PBE+D3(BJ) run on trigonal CaH2O2 (P-3m1), freestanding sheet, 1-layer slab finished: VBM depth below vacuum = 4.89 eV
HSE06 run on monoclinic Ge2Sb2Te5 (GST) (Cm), (010)-oriented surface, 6.0 Å thick film finished: VBM depth below vacuum = 4.77 eV
PBE+D3(BJ) run on akimotoite (magnesium metasilicate), (0001)-oriented surface, 18.3 Å thick film finished: VBM depth below vacuum = 5.30 eV
PBE+D3(BJ) run on rhombohedral ordered In0.5Ga0.5S (R3m), freestanding sheet, 1-layer slab (remark: doubtful) finished: VBM depth below vacuum = 6.55 eV
LDA run on orthorhombic ordered GeSe0.5S0.5 (Pmc2_1), freestanding sheet, number of layers: 3 (remark: doubtful) finished: VBM depth below vacuum = 4.69 eV; vs experimental value: GeSe0.5S0.5 (alloy, Pnma): ionisation energy = 5.6 eV (XPS)
PBEsol run on BaHfN2 (R3m), (11-20) surface, 9.1 Å film finished: VBM depth below vacuum = 2.93 eV
r2SCAN+rVV10 run on orthorhombic BiBr2Cl2Li (Cmmm), freestanding sheet, number of layers: 5 finished: VBM depth below vacuum = 7.02 eV
r2SCAN+D3(BJ)-ATM run on 6H-zinc sulfide (10-10) surface (P6_3mc), 4.4 Å thick film finished: VBM depth below vacuum = 5.17 eV; vs experimental value: ZnS (phase not stated): ionisation energy = 7.5 eV (photothreshold)
PBE run on scheelite calcium tungstate (001) surface, 5.8 Å thick film finished: VBM depth below vacuum = 7.53 eV
LDA run on monoclinic ordered GeS0.5Te0.5 (010) surface (Cm), 8.0 Å thick film finished: VBM depth below vacuum = 4.97 eV
LDA run on tetragonal ordered PbSe0.5Te0.5 (110) surface (P4mm), 9.5 Å thick film finished: VBM depth below vacuum = 4.89 eV
r2SCAN run on tetragonal ordered AlP0.4As0.6 (100) surface (I-4m2), 7.9 Å thick film finished: VBM depth below vacuum = 5.72 eV